Formula & Space group & System & measured & Functional & Remark & Mean atomic volume [Å^3/atom] \\
\hline
Sn2Ti2S3Te5 & P3m1 & - & - & rVV10 & - & 27.6 \\
TaW2Al5 & P4/mmm & - & - & GGA-PBEsol & - & 15.4 \\
ordered AlP$_{0.25}$As$_{0.75}$ & Amm2, orthorhombic & - & - & GFN1-xTB (tight binding) & - & 21.5 \\
La$_{2}$InTe & P2/m, monoclinic & - & - & MACE-MPA-0 (machine-learned potential) & doubtful & 35.3 \\
Fe$_{2}$CoNi$_{9}$ & P4/mmm, tetragonal & - & - & r²SCAN & - & 10.8 \\
GeBi$_{2}$Te$_{4}$ & I$\bar{4}$m2, tetragonal & - & GeBi2Te4 (R-3m): volume = 29.61 Å³/atom (diffraction) & LDA & - & 31.4 \\
Fe2Pt2Ni3 & Cmmm & +1% uniaxial strain along [100] & - & GGA-PBEsol & - & 12.3 \\
Pb$_{3}$CdSe$_{4}$ & P4/mmm, tetragonal & -2% equibiaxial strain in (100) & - & r2SCAN-L & - & 27.6 \\
Na$_{2}$MgSiS$_{4}$ & I$\bar{4}$2m, tetragonal & - & - & PET-MAD-S 1.6+D3(BJ) (machine-learned potential) & - & 19.5 \\
Zr$_{4}$Ta$_{2}$SiC$_{4}$ & C2/m, monoclinic & external pressure of 2 GPa & - & SevenNet-l3i5 (machine-learned potential) & - & 14.6 \\
Sc$_{5}$AgSe$_{8}$ & I$\bar{4}$, tetragonal & - & - & PET-MAD-S 1.6 (machine-learned potential) & - & 23.7 \\
KTe$_{3}$ & C2/m, monoclinic & - & - & r²SCAN & - & 43.3 \\